DFT results

When Ag is calculated with revPBE+D3(BJ), the atomic volume is 16.6 Å³/atom. Experimentally, it has a volume of 16.87 Å³/atom (diffraction).
When rhombohedral AgAuIn$_{6}$ in R$\bar{3}$m, no. 166 is calculated with PET-OMAD-S (machine-learned potential), the atomic volume is 23.0 Å³/atom.
When hexagonal MoS$_{2}$Se$_{2}$W in P$\bar{6}$m2, no. 187 is calculated with PET-OMat-S+D3(BJ) (machine-learned potential), the atomic volume is 18.6 Å³/atom.
When H2HgSnO4 in Pmc21 is calculated with MACE-MPA-0 (machine-learned potential), the atomic volume is 11.5 Å³/atom.
When Al4Te2SeS in P3m1 (on the lattice of Ga4Te2SeS) is calculated with SCAN, the orientationally averaged effective hole mass (harmonic average) is 0.349 m_e.
When rhombohedral CdCu$_{3}$O$_{8}$SiSn in R3m, no. 160 is calculated with vdW-DF2, the total magnetic moment per atom is 0.21 Bohr magnetons per atom.
When monoclinic BiNaO$_{6}$Ti$_{2}$ in C2/m, no. 12 is calculated with r²SCAN, the atomic volume is 15.3 Å³/atom.
When monoclinic AgCu$_{3}$Ni$_{2}$ in Pm, no. 6 (+2.4% equibiaxial strain in (001)) is calculated with LAK, the theoretical energy gap is 0.00 eV.